We ran r2SCAN on Y<sub>2</sub>Zr<sub>2</sub>S<sub>7</sub> [Fd-3m] and found that its Poisson's ratio (Hill average) is 0.335, its longitudinal speed of sound in a polycrystal is 5.758 km/s, its transverse speed of sound in a polycrystal is 2.870 km/s and its elastic Debye temperature is 334.6 K. We ran PBEsol on NbTi<sub>3</sub>P<sub>2</sub> [I4mm] and found that its lowest optical phonon at the zone centre (negative if imaginary) is 145.4 cm⁻¹. We ran rev-vdW-DF2 on V<sub>6</sub>RhPd [Pm-3] (remark: doubtful: it includes the strain energy of another functional's geometry) and found that its formation energy is -0.24 eV/atom. When SiSn [P63mc] is calculated with PET-OMAD-S (machine-learned potential), the lowest optical phonon at the zone centre (negative if imaginary) is 46.66 cm⁻¹. When BeCu<sub>3</sub>S<sub>4</sub> [P-43m] is calculated with r2SCAN, the bulk modulus is 93 GPa. When CaMgCu<sub>2</sub>As<sub>2</sub> [P-3m1] (in the CaMgCu<sub>2</sub>P<sub>2</sub> lattice) is calculated with LDA, the density of states within about 0.2 eV of the Fermi level is 0.085 states/eV per atom. When LiZnInSe<sub>3</sub> [Cm] is calculated with PBEsol, the lowest optical phonon at the zone centre (negative if imaginary) is 54.04 cm⁻¹. We ran LDA on ScSiTe<sub>3</sub> [R-3] (remark: doubtful: it includes the strain energy of another functional's geometry) and found that its formation energy is -0.65 eV/atom. When hexagonal barium fluoride (at p = 8 GPa) is calculated with LDA, the electron effective mass is 0.51 m_e. When BiSbSe<sub>2</sub>Te [P3m1] is calculated with vdW-DF3-opt2, the electron effective mass is 0.19 m_e. When Sc<sub>2</sub>AuIn<sub>3</sub> [P3m1] is calculated with OFR2, the calculated band gap is 0.00 eV. When CdHgZnTe<sub>3</sub> [I4mm] (at p = 1 GPa) is calculated with HSE06, the density of states within about 0.2 eV of the Fermi level is 0.317 states/eV per atom. When Zn<sub>4</sub>SeTe<sub>2</sub>S [Cm] (-0.8% uniaxial deformation along [001]) is calculated with GLLB-SC, the calculated band gap is 1.64 eV. We ran SevenNet-l3i5 (machine-learned potential) on Cr<sub>2</sub>B<sub>3</sub> [Cmcm] (under uniaxial strain of +1% in the [010] direction, other dimensions fixed) and found that its energy relative to the unstrained cell is 1.166 meV/atom and its uniaxial stress, positive in tension is 4.706 GPa. When ordered Ta<sub>8</sub>Al<sub>0.5</sub>Ga<sub>0.5</sub> [C2/m] (at p = 7.5 GPa) is calculated with PBEsol, the density of states within about 0.4 eV of the Fermi level is 0.914 states/eV per atom. We ran PBEsol on Mn<sub>3</sub>FeGe<sub>2</sub>F<sub>12</sub> [C2] and found that its formation energy is -2.05 eV/atom. When V<sub>2</sub>OH<sub>2</sub>F<sub>2</sub> [C2/c] ([010]–[001] shear strain: +3.6%) is calculated with LDA, the calculated band gap is 0.39 eV. We ran HSE06 on AuAg2Sn4 [C2/m] (-3% biaxial strain in the (001) plane) and found that its calculated band gap is 0.00 eV. When tribarium silicate [I4/mcm] is calculated with r2SCAN, the volume is 16.7 Å³/atom. In the lab, Ba3SiO5 (I4/mcm) shows a volume of 16.62 Å³/atom (diffraction). When L10 CoPt (biaxially strained by -2.25% in the (001) plane, cell otherwise fixed) is calculated with HSE03 (remark: doubtful), the energy relative to the unstrained cell is 18.24 meV/atom. When gamma-nitrogen (N) is calculated with rVV10 (remark: doubtful: two programs disagree under rVV10), the volume is 19.7 Å³/atom. When ScAlO3 [R-3] is calculated with SCAN, the electron effective mass is 3.92 m_e. When C<sub>2</sub>H<sub>6</sub>Hg<sub>2</sub>O<sub>6</sub>S<sub>2</sub> [C2/c] (at p = 1.5 GPa) is calculated with r²SCAN+D4, the electron effective mass is 0.65 m_e. When Ca<sub>4</sub>As<sub>2</sub>ClI [R-3m] is calculated with HSE06, the density is 3.364 g/cm³, the mean distance to the nearest neighbour is 2.995 Å, the lattice constant a is 4.343 Å, the lattice constant c is 42.83 Å and the mean distance from the As site to its 6 nearest neighbours is 2.900 Å.